Simulation summary

[r2SCAN+rVV10] NaFe4S4 (space group P1): site magnetic moment (max.) = 3.07 μ_B, net magnetization = 0.00 T, min(E_non-FM) − E_FM = -156 meV per magnetic atom
[DFT-r2SCAN] GdIr2 (space group Fd-3m): bulk modulus B = 209 GPa
[DFT-r2SCAN] CoPd4Be5 (space group P4/mmm): bulk modulus B = 194 GPa
[DFT-r2SCAN] Ti2Cd3C (space group P6_3/mmc): mass per unit volume = 7.29 g/cm³, energy relative to competing phases = -19 meV per atom, cohesive energy (E_coh) = 3.81 eV atom⁻¹, DOS at E_F = 0.40 per eV per atom
[r2SCAN+rVV10] YBC2N2 (space group R-3m): E_f = -0.2 eV atom⁻¹
[G0W0 with the Bethe-Salpeter equation (from r2SCAN)] BeVO2(AsO4) (space group P1): calculated optical gap E_opt from G_0W_0 plus the Bethe-Salpeter equation = 3.65 eV, energy of the lowest-lying direct excitonic state at the G₀W₀+BSE level = 3.66 eV, calculated exciton binding energy included in the optical gap = 2.27 eV
[DFT-r2SCAN] SrNi2P2 (space group I4/mmm): calculated band-gap energy = 0.0 eV; vs expt.: SrNi2P2 (Immm): band gap = 0 eV (a metal, no gap)
[DFT-r2SCAN] Na3In(PO4)2 (space group C2/m): volume per atom = 12 Å³ per atom; vs expt.: Na3In(PO4)2 (P21/m): volume = 11.85 Å³/atom (diffraction)
[DFT-r2SCAN] Cr2VS4 (space group Cm): mass per unit volume = 4.08 g/cm³, energy relative to competing phases = 36 meV per atom, cohesive energy (E_coh) = 4.45 eV atom⁻¹
[DFT-PBE] Co2ZrPb (space group Fm-3m): mass per unit volume = 10.64 g/cm³, energy relative to competing phases = 169 meV per atom, cohesive energy (E_coh) = 4.87 eV atom⁻¹, DOS at E_F = 0.23 per eV per atom
[r2SCAN+D4] Bi2O2Te (space group I4/mmm): calculated band-gap energy = 0.2 eV
[DFT-HSE06] NaLu2NbO6 (space group P2_1): calculated band-gap energy = 5.5 eV
[diffusion Monte Carlo on cohesion (with LDA's fixed nodes, against r2SCAN+rVV10)] MgB7 (space group Imma): DMC correction to the cohesive energy = -0.29 eV atom⁻¹
[HSEsol] CsBa3GeCl3 (space group Pmmm): E_f = -1.8 eV atom⁻¹
[DFT-r2SCAN] Li2CuF4 (space group Cmce): mass per unit volume = 3.41 g/cm³, cohesive energy (E_coh) = 4.06 eV atom⁻¹
[DFT-PBE] MnOF (space group Pnma): site magnetic moment (max.) = 2.97 μ_B, net magnetization = 0.00 T, min(E_non-FM) − E_FM = -81 meV per magnetic atom
[r2SCAN+D4] Cd3Te2Cl2 (space group I2_13): E_f = -0.8 eV atom⁻¹
[HSE06 with spin-orbit coupling] PdPtS2 (space group Pmmm): calculated band-gap energy = 1.0 eV
[DFT-HSE06] SrSm2BeO5 (space group Pmc2_1) (remark: 4f levels left out): calculated band-gap energy = 5.6 eV
[DFT-r2SCAN] Co3NiB4 (space group Pmm2): bulk modulus B = 308 GPa
[DFT-r2SCAN] V2Si2O7 (space group C2/m): site magnetic moment (max.) = 1.55 μ_B
[DFT-r2SCAN] B1 GdAs: E_f = -1.7 eV atom⁻¹; vs expt.: formation enthalpy = -74.4 kcal/mol (NaCl structure)
[DFT-r2SCAN] CaZn5 (space group P6/mmm): mass per unit volume = 5.97 g/cm³, DOS at E_F = 0.30 per eV per atom
[DFT-r2SCAN] L10 FePt: magnetization μ_0M (r2SCAN) = 1.49 T, self-consistent r2SCAN anisotropy field = 17.1 T, self-consistent r2SCAN energy-product limit = 442 kJ/m³, dimensionless magnetic hardness calculated self-consistently with r²SCAN = 2.40
[r2SCAN+U] Na2Mn2Cl7 (space group C2/m): E_f = -1.6 eV atom⁻¹
[DFT-r2SCAN] KBaLaI6 (space group P-31c): mass per unit volume = 3.80 g/cm³, energy relative to competing phases = 40 meV per atom, cohesive energy (E_coh) = 3.43 eV atom⁻¹
[DFT-r2SCAN] Ca4Y8Co5Bi (space group Immm): mass per unit volume = 4.88 g/cm³, energy relative to competing phases = 123 meV per atom, cohesive energy (E_coh) = 3.83 eV atom⁻¹, DOS at E_F = 0.71 per eV per atom
[r2SCAN+U] Li5Fe3O8 (space group F222), gap: HSE06, wavelength: 589, thickness: 500: calculated Kane energy E_P of the lowest direct interband transition = 0.02 eV
[r2SCAN+rVV10] NaBaSb (space group P6_3/mmc): mass per unit volume = 4.53 g/cm³, energy relative to competing phases = 38 meV per atom, cohesive energy (E_coh) = 3.08 eV atom⁻¹
[r2SCAN+rVV10] Fe2CoPt (space group Fm-3m): mass per unit volume = 11.83 g/cm³, energy relative to competing phases = 115 meV per atom, cohesive energy (E_coh) = 5.40 eV atom⁻¹, DOS at E_F = 1.01 per eV per atom
[r2SCAN+U+V (U and V by linear response)] Fe5F14 (space group Cmmm), element: Fe: E_g (r2SCAN+U+V) = 3.95 eV
[DFT-r2SCAN] Li2MgZrO4 (space group I-4m2): calculated band-gap energy = 3.7 eV